Simulation summary

Compound; Space group; System; Functional; Remark; Result; experiment
calcium stannate; R-3; under uniaxial strain of +0.5% in the [0001] direction; rev-vdW-DF2; -; average volume per atom 13.8 Å³ per atom; unstrained CaSnO3 (R-3): volume = 13.29 Å³/atom (diffraction)
Ti2WMoAl12; P4/mmm; -; DFT (PBE); -; density of states within about 0.4 eV of the Fermi energy 0.347 states/eV per atom; -
YSc3InN5; R3m; biaxial ε∥ = +2.4%, (0001) plane; DFT (PBEsol); -; "a 3.336 angstrom; unit-cell edge length c 38.91 angstrom; theoretical density 5.427 g/cm^3; mean distance to the closest neighbouring atom 2.303 angstrom; smallest first-neighbour distance of nitrogen 2.260 angstrom; longest N–X distance (X = first-shell neighbor) 2.380 angstrom"; -
BaSr2Ti3O9; P4/mmm; biaxial ε∥ = +1.6%, (001) plane; DFT (PBEsol); -; "energy difference ΔE with respect to the unstrained lattice 6.713 meV per atom; average in-plane stress (σxx + σyy)/2 (tensile > 0) 5.612 GPa"; -
Na3LiS4; P-3m1; +2.4% biaxial strain in the (0001) plane; DFT-LDA; -; CBM effective mass 0.83 mₑ; -
Ni2Ge3; P-3m1; -; DFT (PBE); -; ρλ along the c-axis 7.935 10⁻¹⁶ Ω m²; -
Co2NiFe; I4/mmm; -; DFT-LDA; -; computed band gap 0.00 eV; -
zirconia; Pca21; under uniaxial strain of +0.8% in the [001] direction; DFT (PBE); -; "harmonic mean of the directional hole effective masses 1.936 mₑ; energy difference ΔE with respect to the unstrained lattice 0.647 meV per atom; applied uniaxial stress (σ > 0 for tension) 2.481 GPa"; -
ZrSiC2; P63mc; -; DFT (PBE); without LO-TO splitting; highest Γ-point phonon frequency 784 cm⁻¹; -
Sr4V3RuO12; Im-3m; -; PBE+U; -; average volume per atom 12.0 Å³ per atom; -
Cd5Zn2SSe6; R3m; biaxial ε∥ = +4.5%, (10-10) plane; DFT (PBE); -; harmonic mean of the directional hole effective masses 0.228 mₑ; -
MnFeNi2; C2/m; under uniaxial strain of +2% in the [100] direction; DFT (PBE); not the ground state; magnetic moment 1.40 μ_B/atom; -
K2MgMnF6; C2/m; -; DFT (PBE); -; B0 52 GPa; -
hexagonal cadmium sulfide; -; applied [0001]–[1-100] shear of +6.75%; PBE+D3; without LO-TO splitting; highest Γ-point phonon frequency 290 cm⁻¹; CdS (F-43m): highest zone-centre phonon = 246 cm⁻¹ (film, 4.1 nm, 100 K, in situ resonant Raman)
CoNi3Si8; C2/m; biaxial ε∥ = -1%, (100) plane; DFT (PBEsol); -; "density of states within about 0.4 eV of the Fermi energy 0.194 states/eV per atom; energy difference ΔE with respect to the unstrained lattice 2.873 meV per atom; average in-plane stress (σxx + σyy)/2 (tensile > 0) -3.605 GPa"; -
rock-salt gallium nitride; Fm-3m; -; DFT (PBE); -; "polycrystalline shear modulus in the Voigt-Reuss-Hill approximation 142.3 GPa; polycrystalline Young's modulus (Hill) 343.7 GPa; elastic stiffness coefficient c11 317.2 GPa; elastic stiffness coefficient c44 192.0 GPa; transverse sound velocity vt of the polycrystalline aggregate 4.497 km s⁻¹"; "GaN (P63mc): Young's modulus = 295 GPa (nanoindentation), transverse speed of sound = 4.44 km/s (from the single-crystal elastic constants); GaN (hexagonal, P63mc): shear modulus = 121 GPa (Voigt average of measured single-crystal stiffnesses)"